DFT results

crystal; symmetry; system; measured; method; remark; result
B2 Ni3 Sc1; P6/mmm, no. 191; -; -; optB88-vdW; -; average volume per atom 10.5 Å3/atom
Nb6CN2; P-31m; -; -; LDA; -; calculated Eg 0.00 eV
ordered Mg0.5Cd0.5Cu; Fm-3m, no. 225; -; -; HSE; without LO-TO splitting; top zone-centre optical mode 243 cm⁻¹
Pd2 Re1 Ti3; P4/mmm, no. 123; on the lattice of Ti3ReNi2; -; HSE; -; calculated Eg 0.00 eV
Ba4 In1 Sb4 Tl3; Cm, no. 8; -; -; optPBE-vdW; -; average volume per atom 39.8 Å3/atom
RbLiWO4; I-4; -; -; GW (G₀W₀@r2SCAN); -; calculated minimum direct band gap 7.150 eV
Ba2 Ca1 O3 S3 Zn3; R3, no. 146; -; -; r2SCAN+D3(BJ)-ATM; -; enthalpy of formation -2.06 eV atom⁻¹
Ga1 La1 Pt1; P63/mmc, no. 194; -; -; vdW-DF2; -; enthalpy of formation -1.07 eV atom⁻¹
B2 Ca1 O6 Sr2; C2/m, no. 12; -; -; GGA-PBEsol; -; enthalpy of formation -2.94 eV atom⁻¹
VWRhNi; Pmmm; -; -; MACE-MPA-0 (machine-learned potential); -; "modulus of rigidity (Hill average) 105.2 GPa; Hill Young's modulus EH 277.5 GPa; Poisson's ratio from the Hill-averaged bulk and shear moduli 0.319; polycrystalline longitudinal sound velocity 5.698 km s⁻¹; transverse wave speed cT in a polycrystalline solid 2.937 km s⁻¹; Debye temperature from elastic wave velocities 411.3 K"
Ba2La2Cu2S4TeSe; Amm2; -; -; GGA-PBEsol; doubtful; reciprocal of the direction-averaged inverse hole effective mass 0.656 m₀
Rb2Na2MgZn3As4; Fmm2; at 4.5 GPa; -; HSE; -; calculated Eg 1.21 eV
Al2 As2 Ga1 In1 Sb2; Cm, no. 8; +2.4% uniaxial strain along [010]; -; HSE; -; lowest optical-branch frequency at the BZ center (negative for an imaginary mode) 45.71 cm⁻¹
SnGeP2; I-42d; -; -; HSE; -; electronic density of states near the Fermi level (within about 0.2 eV) 0.086 states/eV per atom
Hf1 I8 Th1; I-4m2, no. 119; -; -; r²SCAN; -; average electron effective mass 0.97 m₀
Al1 As1 Ga4 P4; Imm2, no. 44; +1.6% biaxial strain in the (010) plane; -; r²SCAN; -; average volume per atom 21.3 Å3/atom
Ag1 Au1 Rh1 Y1; Pmmm, no. 47; -; -; optB88-vdW; -; electronic density of states near the Fermi level (within about 0.2 eV) 0.134 states/eV per atom
Zn2Si; Fm-3m; +2% biaxial strain in the (001) plane; -; r²SCAN; -; average volume per atom 16.8 Å3/atom
Au1 Ga1 Se2; R-3m, no. 166; -; -; HSE; -; calculated minimum direct band gap 1.169 eV
C1 Ga4 O4; I-4, no. 82; -; -; SCAN; -; calculated minimum direct band gap 2.499 eV
F2 H1 In1; C2/m, no. 12; -; -; r²SCAN; -; "ε∞ (isotropic average) 2.807; mean long-wavelength refractive index 1.675"
Mg1 Pt1 Rh1 Sc1; F-43m, no. 216; -; -; r2SCAN-L; -; enthalpy of formation -0.96 eV atom⁻¹
Ti2MnB2; Cmmm; -; -; AM05; -; electronic density of states near the Fermi level (within about 0.2 eV) 0.491 states/eV per atom
bct Si; I4/mmm; +0.75% uniaxial strain along [001]; unstrained Si (Fd-3m): smallest direct gap 3.48 eV; HSE; -; calculated minimum direct band gap 0.822 eV
Ni1 Rh2 Ti3; P4/mmm, no. 123; -; -; PET-OMat-S (machine-learned potential); -; "single-crystal elastic constant C44 52.42 GPa; Poisson's ratio from the Hill-averaged bulk and shear moduli 0.383; polycrystalline longitudinal sound velocity 5.471 km s⁻¹; transverse wave speed cT in a polycrystalline solid 2.381 km s⁻¹; Debye temperature from elastic wave velocities 328.4 K"
N4 Ti1 W2 Zr1; Amm2, no. 38; on the lattice of TiNbW2N4; -; HSE; -; calculated Eg 0.00 eV
Al3 Co1 Nb3 Si2; P-62m, no. 189; -; -; PBEsol+DMFT; -; "maximum PM-phase persistent d-shell moment 0.121 μ_B; instantaneous d-shell moment (maximum over sites) 1.742 μ_B; effective mass enhancement 1.175"
C1 Si1; P3m1, no. 156; +1.5% biaxial strain in the (11-20) plane; unstrained C1 Si1 (R3m): volume 10.35 Å³/atom (diffraction); PET-OMAD-S (machine-learned potential); -; average volume per atom 10.6 Å3/atom
Ni2 W1; P6/mmm, no. 191; -; -; HSE; without LO-TO splitting; top zone-centre optical mode 324 cm⁻¹
Ba4 Br1 F1 N2; R-3m, no. 166; -; -; HSE; -; average volume per atom 26.0 Å3/atom
S2 Se1 Sr6 Te3; C2, no. 5; -; -; r²SCAN; -; "ε∞ (isotropic average) 4.920; mean long-wavelength refractive index 2.218"
Ba2 O3 Sr1; Immm, no. 71; -1.5% uniaxial strain along [010]; -; HSE; -; calculated minimum direct band gap 3.400 eV